Formula  Symmetry  System  Method  Remark  Result  lab value
Gd3SbO3  C2/m, No. 12  -  GGA-PBEsol  not the ground state  lattice constant a 13.19 Å; lattice constant b 3.865 Å; lattice constant c 11.77 Å; β of the conventional cell 118.7 °  a = 13.272, b = 3.897, c = 11.878 Å (293 K, X-ray diffraction, on the paper's own axes)
AlB5N6  P3m1, No. 156  Si_B (site 3 of 5), with 20% silicon  GGA-PBEsol  doubtful  net spin moment of the cell 0.091 μB; largest spin moment on one atom 0.013 μB  -
CdHg2ZnS4  I-42m  Ga substituting for Zn, 1 in 4  r2SCAN meta-GGA  -  calculated widest gap near the Fermi level 0.694 eV; calculated gap between filled and empty levels 0.000 eV  -
Mg2Sc2Ir4B  I4/mmm, No. 139  Al_Mg, substituted fraction x = 1/8  r2SCAN+D3(BJ)  -  density of states within about 0.4 eV of the Fermi level 0.267 states/eV per atom  -
Hg2Zn5Te7  I-4m2  neutral Zn vacancy (site 1 of 3), 28-atom cell  HSE06 hybrid DFT  -  calculated widest gap near the Fermi level 0.962 eV; calculated gap between filled and empty levels 0.000 eV  -
PdNi2Zn3  -  (110)-oriented film, approximately 8 Å thick, with Mn on the outermost Ni sites  DFT-LDA  doubtful  density of states within about 0.2 eV of the Fermi level 0.694 states/eV per atom  -
K4AgCl5 (1 0 0) surface  I4, No. 79  4.8 Å thick  HSE06 hybrid DFT  -  electron affinity 1.68 eV  -
TiVO4  Pmma  (100) surface, 7.6 Å film  HISS  -  calculated band gap 0.00 eV  -